Calculated properties

When Rb2K7Cl11 (space group P2/m) is calculated with r2SCAN+rVV10, the calculated smallest valence-to-conduction band separation at the same k-point is 3.07 eV. When CsPaF6 (space group P-31c) is calculated with HSE06 hybrid DFT, the calculated smallest valence-to-conduction band separation at the same k-point is 6.87 eV. We ran r2SCAN+rVV10 on NbVO3(OH) (space group Cc) and found that its calculated smallest valence-to-conduction band separation at the same k-point is 0.28 eV. When PSI (space group P21/c) is calculated with HSE06 hybrid DFT, the calculated smallest valence-to-conduction band separation at the same k-point is 2.67 eV. When BiSbTeSe2 (space group R3m) is calculated with HSE06 hybrid DFT, the calculated smallest valence-to-conduction band separation at the same k-point is 1.04 eV. Experimentally, BiSbTeSe2 (tetradymite solid solution, R-3m) has a band gap of 0.3 eV (77 K, scanning tunneling spectroscopy). When MgCdPN3 (space group P2_1) is calculated with HSEsol, the calculated smallest valence-to-conduction band separation at the same k-point is 4.31 eV and the density is 5.06 g/cm^3. When Ac2MnFeO6 (space group P-1) is calculated with HSE06 hybrid DFT, the calculated smallest valence-to-conduction band separation at the same k-point is 2.79 eV and the density is 8.72 g/cm^3. When monocalcium aluminate (space group Fd-3m) is calculated with HSE06 hybrid DFT, the calculated smallest valence-to-conduction band separation at the same k-point is 6.29 eV. When Li3FeNbO5 (space group P-1) is calculated with r2SCAN+U, the calculated smallest valence-to-conduction band separation at the same k-point is 1.98 eV. When KPbSb (space group P6_3mc) is calculated with HSE06 hybrid DFT, the calculated smallest valence-to-conduction band separation at the same k-point is 0.82 eV. When Aurivillius-phase barium bismuth tantalate (space group I4/mmm) is calculated with HSE06 hybrid DFT, the calculated smallest valence-to-conduction band separation at the same k-point is 3.89 eV. When TlAgHgO2 (space group C2/c) is calculated with HSE06 hybrid DFT, the calculated smallest valence-to-conduction band separation at the same k-point is 2.61 eV. We ran HSE06 hybrid DFT on Rb2TaAgPo4 (space group C2) and found that its calculated smallest valence-to-conduction band separation at the same k-point is 1.68 eV. We ran HSE06 hybrid DFT on Li2SiAs2 (space group C2/c) and found that its calculated smallest valence-to-conduction band separation at the same k-point is 1.74 eV. When NaAgHgO2 (space group I4mm) is calculated with HSE06 hybrid DFT, the calculated smallest valence-to-conduction band separation at the same k-point is 1.49 eV. When Tl2MgSnTe4 (space group I-42m) is calculated with HSEsol, the calculated smallest valence-to-conduction band separation at the same k-point is 0.84 eV, the density is 6.97 g/cm^3 and the energy relative to the most stable decomposition products is -20 meV atom⁻¹. When RbFeSe2 (space group I-4m2) is calculated with HSE06 hybrid DFT, the calculated smallest valence-to-conduction band separation at the same k-point is 1.83 eV and the density is 4.46 g/cm^3. We ran HSE06 hybrid DFT on NaTl3S4 (space group I422) and found that its calculated smallest valence-to-conduction band separation at the same k-point is 2.26 eV. We ran PBE0 on Ba3SrF8 (space group I4/mmm) and found that its calculated smallest valence-to-conduction band separation at the same k-point is 9.58 eV, its density is 4.75 g/cm^3 and its energy relative to the most stable decomposition products is 10 meV atom⁻¹. When RbCuNpS3 (space group Cmcm) is calculated with r2SCAN meta-GGA, the calculated smallest valence-to-conduction band separation at the same k-point is 0.94 eV. When LiCu3BrCl3 (space group R3m) is calculated with HSE06 hybrid DFT, the calculated smallest valence-to-conduction band separation at the same k-point is 3.01 eV. When SiHS (space group R3) is calculated with HSE06 hybrid DFT, the calculated smallest valence-to-conduction band separation at the same k-point is 3.28 eV. We ran HSE06 hybrid DFT on CsAu2Sb (space group I4_1/amd) and found that its calculated smallest valence-to-conduction band separation at the same k-point is 1.76 eV, its density is 6.49 g/cm^3 and its energy relative to the most stable decomposition products is -8 meV atom⁻¹. When C3H4N2I (space group P-1) is calculated with HSE06 hybrid DFT, the calculated smallest valence-to-conduction band separation at the same k-point is 3.47 eV. When Rb2Pt3S4 (space group Fmmm) is calculated with HSEsol, the calculated smallest valence-to-conduction band separation at the same k-point is 2.57 eV, the calculated electronic band gap Eg with SOC included is 2.39 eV, the density is 6.59 g/cm^3 and the energy relative to the most stable decomposition products is -5 meV atom⁻¹. We ran HSE06 hybrid DFT on PbPdF6 (space group R-3) and found that its calculated smallest valence-to-conduction band separation at the same k-point is 3.63 eV. When cubic ceria is calculated with HSE06 hybrid DFT, the calculated smallest valence-to-conduction band separation at the same k-point is 3.67 eV. When it is measured, the smallest direct gap is 3.27 eV (cubic fluorite, powder, UV-vis absorption). We ran DFT (PBE) on Bi2O3 (space group P-421c) and found that its calculated smallest valence-to-conduction band separation at the same k-point is 1.80 eV. As measured, it has a band gap of 2.58 eV (β, tetragonal). When ZnGeF6 (space group Pnn2) is calculated with HSE06 hybrid DFT, the calculated smallest valence-to-conduction band separation at the same k-point is 7.50 eV, the density is 3.88 g/cm^3 and the energy relative to the most stable decomposition products is 37 meV atom⁻¹. When Ta2O5 (space group Pmmm) is calculated with HSE06 hybrid DFT, the calculated smallest valence-to-conduction band separation at the same k-point is 2.06 eV. Measurements on Ta2O5 (Amm2) find a band gap of 4.0 eV (powder, diffuse reflectance). We ran HSE06 hybrid DFT on zinc chloride (space group Pbcn) and found that its calculated smallest valence-to-conduction band separation at the same k-point is 4.24 eV. We ran HSE06 hybrid DFT on RbZn4As3 (space group P63/mmc) and found that its calculated smallest valence-to-conduction band separation at the same k-point is 0.31 eV. As measured, RbZn4As3 (P4/mmm) has a band gap of 0.58 eV (polycrystal, Arrhenius fit of intrinsic resistivity above 595 K).